Computed values

GaMnNi₂ (space group I4/mmm) by r²SCAN -> magnetisation 1.15 T, spin polarisation at Fermi level -2 %; vs measured: GaMnNi2 (14M martensite): saturation magnetisation = 0.603 T (nominal composition)
In₄Mg₄Sr₅ (space group I4/m) by r²SCAN -> magnetisation 0.001 T, spin polarisation at Fermi level -17 %
PuPbAgCl₆ (space group P4₂nm) by r²SCAN+rVV10 -> magnetisation 0.22 T
CuKP₃O₉ (space group P1) by r²SCAN+U -> magnetisation 0.056 T
Cr2Te3 (space group P-31c) by r²SCAN -> magnetisation 0.55 T, spin polarisation at Fermi level 77 %; vs measured: net moment = 0.8 μB/atom (from magnetisation measurements)
ScCd₃Cs₂F₁₂ (space group R3̄m) by r²SCAN -> magnetisation 0.032 T, spin polarisation at Fermi level -17 %
C₁₀H₁₀Cl₂CoN₂O₂ (space group C2/c) by r²SCAN+rVV10 -> magnetisation 0.12 T
FeV₁₀ (space group C2/m) by r²SCAN -> magnetisation 0.13 T, spin polarisation at Fermi level 1 %
MnPuGe (space group P6₃/mmc) by r²SCAN -> magnetisation 0.27 T, spin polarisation at Fermi level 65 %
ordered ScHf₀.₇₅Zr₀.₂₅ (space group C2/m) by r²SCAN -> magnetisation 0.073 T, spin polarisation at Fermi level 1 %
YSc3Cu2 (space group Pmc21) by r²SCAN -> magnetisation 0.15 T, spin polarisation at Fermi level 39 %
PuCd₂RbCl₈ (space group P1̄) by r²SCAN+rVV10 -> magnetisation 0.17 T
Sn₂MgBa₃O₉ (space group P3̄m1) by r²SCAN -> magnetisation 0.11 T, spin polarisation at Fermi level -100 %
Co2RuGa4 (space group I4/mmm) by r²SCAN -> magnetisation 0.072 T, spin polarisation at Fermi level -9 %
Cu₂Pa₃Si₄ (space group C2/m) by r²SCAN -> magnetisation 0.11 T, spin polarisation at Fermi level 16 %
PuKS₂ (space group R3̄m) by r²SCAN+rVV10 -> magnetisation 0.54 T
TlPuCl6 (space group R-3) by r²SCAN+rVV10 -> magnetisation 0.14 T
PuGeF₇ (space group P2₁) by r²SCAN -> magnetisation 0.45 T
AgCeI₄ (space group P2/m) by r²SCAN+rVV10 -> magnetisation 0.050 T
Zn₃CuZr₃ (space group Imm2) by r²SCAN -> magnetisation 0.16 T, spin polarisation at Fermi level -11 %
GaScY (space group Pnma) by r²SCAN -> magnetisation 0.18 T, spin polarisation at Fermi level 70 %
Cu₂GdCeO₂S₂ (space group P4mm) by r²SCAN -> magnetisation 0.55 T
Na4MnSc3Te8 (space group R-3m) by r²SCAN+rVV10 -> magnetisation 0.11 T, spin polarisation at Fermi level 73 %
YFeAl2 (space group Cmcm) by r²SCAN -> magnetisation 0.33 T, spin polarisation at Fermi level -38 %